Compound, Space group, System, experimental value, Theory, Remark, Calculated least direct gap [eV]
alpha-MoO₃, Pnma, -, "MoO3 (orthorhombic alpha-MoO3, Pnma): smallest direct gap 3.2 eV (nanostructure, diffuse reflectance spectroscopy)", HSE06+D3, D3 may have made this false, 4.41
LaCuOSe, P4/nmm, -, band gap 2.82 eV, HSE06+D3, -, 2.66
ClNaO₃, P2₁3, -, -, r2SCANh, -, 7.29
Cs2ZnSn3Se8, P212121, on the r2SCAN+rVV10 structure, band gap 2.12 eV (orthorhombic), HSE06 with spin-orbit coupling, -, 1.93
B₂H₄O₄, P2₁/c, -, -, r2SCAN meta-GGA, -, 5.25
DyVO4, I41/amd, on the r2SCAN structure, "band gap 3.72 eV (powder, diffuse reflectance)", r2SCAN0, 4f levels left out, 5.54
O₄SiZr, I4₁/amd, -, -, PBE0, -, 7.56
Ba₂CuO₆Te, C2/m, -, -, revPBE+D3, -, 0.88
Li₂O₆TeW, P2₁/c, -, -, PBE0, -, 5.69
BaO₉Si₃Ti, P6̄c2, -, -, PBE0, -, 5.88
zinc-blende GaP, -, -, "smallest direct gap 2.78 eV (298 K, at zone centre)", BLYP, -, 1.04
wurtzite CdSe, -, -, band gap 1.74 eV (300 K), HSE06 hybrid DFT, -, 1.53
BaHgS₂, Pmc2₁, geometry: r2SCAN-rVV10, -, DD-RSH-CAM with spin-orbit coupling, -, 2.46
Ba₄Ga₅LiSe₁₂, P4̄2₁c, geometry: r2SCAN-rVV10, -, HSE06 hybrid DFT, -, 2.93
AlO₃Y, Pnma, -, -, r2SCAN+rVV10, -, 6.24
jamesonite (FePb₄S₁₄Sb₆), -, -, -, GGA-PBEsol, -, 0.31
R-phase BiFeO₃, -, -, -, HSEsol, -, 3.44
euclase (AlBeHO₅Si), -, -, -, PBE0, -, 8.43
Cu₂Rb₂S₄Ti, P4₂/mcm, r2SCAN-optimized structure, -, GLLB-SC, -, 3.35
Cs2CrO4, Pnma, -, -, r2SCAN meta-GGA, -, 3.51
gamma-Ge₃N₄, -, -, -, optB88-vdW, -, 1.89
CsI₃Sn, Pnma, geometry: r2SCAN-rVV10, -, r2SCANh, it relaxed far from the starting structure, 1.18
alpha-FeP₄, -, r2SCAN-optimized structure, "band gap 0.32 eV (monoclinic, 300 K, thermal gap, twice the resistivity activation energy, resistivity vs temperature)", HSE06 hybrid DFT, -, 2.15
BiO₉SmW₂, Pnma, -, -, PBE0, 4f levels left out, 5.22
TlSe-type STl, -, geometry: r2SCAN-rVV10, "STl (STl II, α-NaFeO2 type, R-3m): optical gap 1.0 eV (298 K, metastable high-pressure phase, measured at ambient pressure; approximate, ±0.1 eV, optical absorption)", B3LYP, -, 1.98
GaMo₄S₈, F4̄3m, r2SCAN-optimized structure, -, CAM-B3LYP, -, 3.68
δ-Er2S3, P21/m, on the r2SCAN structure, "band gap 2.58 eV (monoclinic, single crystal)", CAM-B3LYP, 4f levels left out, 5.10
chalcopyrite AgFeSe2, I-42d, on the r2SCAN structure, -, G₀W₀@r2SCAN+U, -, 1.86
CdI2-type CoI₂, -, -, -, HSE06 hybrid DFT, -, 2.79
c-AsB, -, r2SCAN-optimized structure, "smallest direct gap 4.12 eV (298 K, ellipsometry)", an optimally tuned hybrid with spin-orbit coupling, -, 3.98
Ag₁₁KO₁₆V₄, Pbca, r2SCAN-optimized structure, -, G₀W₀@HSE06, -, 2.52
rock-salt IK, -, geometry: r2SCAN-rVV10, band gap 6.0 eV (rocksalt), G₀W₀@PBE, -, 6.25